hybrid DFT (HSE06) predicts that SrCaAg$_2$ in Amm2 (remark: doubtful: it includes the strain energy of another functional's geometry) has an enthalpy of formation of -0.27 eV per atom. hybrid DFT (HSE06) gives Ba$_2$AuP in R-3m an enthalpy of formation of -0.96 eV per atom. DFT (PBEsol) gives GaAl$_3$N$_3$P in Cm ((010) biaxial strain, ε$_∥$ = +3%, ε$_⊥$ = 0) a lowest zone-center optical phonon frequency (negative if imaginary) of 138.9 1/cm. r²SCAN+rVV10 predicts that BeHgCdSe$_3$ in Imm2 (remark: doubtful: it includes the strain energy of another functional's geometry) has an enthalpy of formation of -0.55 eV per atom. MACE-MPA-0 (machine-learned potential) gives MoNbAl$_6$ in Cmmm an atomic volume of 15.1 A^3/atom. PET-OMAD-S (machine-learned potential) predicts that Ga2Sb in P63/mmc (+2.4% uniaxial strain along [0001]) (remark: without LO-TO splitting) has a highest-frequency Γ mode without LO–TO splitting of 133 1/cm. DFT (LDA) gives Cs$_2$Ga$_2$SeTe$_3$ in C2 an enthalpy of formation of -0.74 eV per atom. MACE-MPA-0 (machine-learned potential) gives Ba$_3$SrHf$_2$SeS$_7$ in P1 a G$_H$ of 11.50 GPa, an E$_{Hill}$ of 30.37 GPa, a highest Γ-point phonon frequency of the simulation cell of 379.1 1/cm, an E$_{mix}$ (ref. Ba$_3$SrHf$_2$S$_8$ and Ba$_3$SrHf$_2$Se$_8$, both C2) of 8.972 meV/atom, a Poisson's ratio (Hill) of 0.320 and a longitudinal sound velocity v$_l$ (polycrystalline) of 3.148 km/s. DFT (LDA) predicts that ZrTiPt$_2$Cu$_2$In$_2$ in P-4m2 (remark: doubtful: it includes the strain energy of another functional's geometry) has an enthalpy of formation of -0.54 eV per atom. Experiment gives ZnAs2 (P21/c) a formation enthalpy of -73.61 kJ/mol (emf of a molten-salt cell). RPA@r²SCAN gives ZnAs$_2$ in P-3m1 (remark: doubtful: it includes the strain energy of another functional's geometry) an enthalpy of formation of 0.11 eV per atom. hybrid DFT (HSE06) predicts that SnFe$_3$Ge$_2$ in P6/mmm (ε_[11-20] = -1.5%, uniaxial) has an electronic DOS in a window of about ±0.2 eV centered on the Fermi energy of 0.293 states/eV per atom, a spin polarisation near the Fermi level of -4.24 %, a largest single-site spin moment (m$_{max}$) of 2.892 μB, a strain energy per atom of 2.388 meV/atom and an applied uniaxial stress (σ > 0 for tension) of -3.043 GPa. In the lab, unstrained SrO (Fm-3m) shows a highest zone-centre phonon of 224 cm⁻¹. DFT (PBEsol) predicts that SrO in P4$_2$/mnm (keeping the BaO lattice) (remark: without LO-TO splitting) has a highest-frequency Γ mode without LO–TO splitting of 363 1/cm. Experimentally, unstrained AuIn2 (Fm-3m) has a volume of 22.91 Å³/atom (diffraction). hybrid DFT (HSE06) predicts that AuIn2 in Fm-3m (+0.75% uniaxial strain along [110]) has an atomic volume of 23.9 A^3/atom. DFT (PBEsol) predicts that CdSnO$_3$ in P2$_1$/m (remark: without LO-TO splitting) has a highest-frequency Γ mode without LO–TO splitting of 652 1/cm. When unstrained HfO2 (monoclinic, P21/c) is measured, the band gap is 6.0 eV (approximate). HLE17 predicts that baddeleyite-type HfO$_2$ ((010) biaxial strain, ε$_∥$ = +2%, ε$_⊥$ = 0) has a computed E$_{gap}$ of 4.40 eV. BLYP predicts that Cs$_3$Na$_3$P$_2$ in R-3m has a computed E$_{gap}$ of 0.32 eV. hybrid DFT (HSE06) gives CdSiF$_6$ in Fm-3m a lowest zone-center optical phonon frequency (negative if imaginary) of -47.91 1/cm. Experimentally, unstrained Hf3N4 (I-43d) has a band gap of 1.8 eV (at an unstated temperature, by x-ray absorption and emission). LC-ωPBE predicts that cubic Hf$_3$N$_4$ in I-43d (ε_[110] = +1.5%, uniaxial) has a computed E$_{gap}$ of 6.75 eV. rev-vdW-DF2 gives RbLiHgTe$_2$ in Cmme (remark: doubtful) a directionally averaged hole effective mass (harmonic mean) of 1.385 m_0. PET-MAD-S 1.6 (machine-learned potential) gives LaYPtZn in Amm2 an atomic volume of 24.4 A^3/atom. DFT (PBEsol) gives Ag$_2$ScBSe$_4$ in I-4 an enthalpy of formation of -0.48 eV per atom. DFT (PBEsol) gives Sr$_2$Pt$_2$Ga in C2/m an electronic DOS in a window of about ±0.4 eV centered on the Fermi energy of 0.462 states/eV per atom and a highest Γ-point phonon frequency of the simulation cell of 209.2 1/cm. DFT (PBEsol) gives Ru$_2$PtNi in Cmmm ((100)-plane biaxial strain: +2.4%) a total EPC strength λ of 0.654 and an electron mean free path at 300 K of 3.073 nm. BLYP gives CoCu$_2$In$_2$ in P3m1 (under 8 GPa pressure) an electronic DOS in a window of about ±0.2 eV centered on the Fermi energy of 0.732 states/eV per atom and a spin polarisation near the Fermi level of -12.48 %.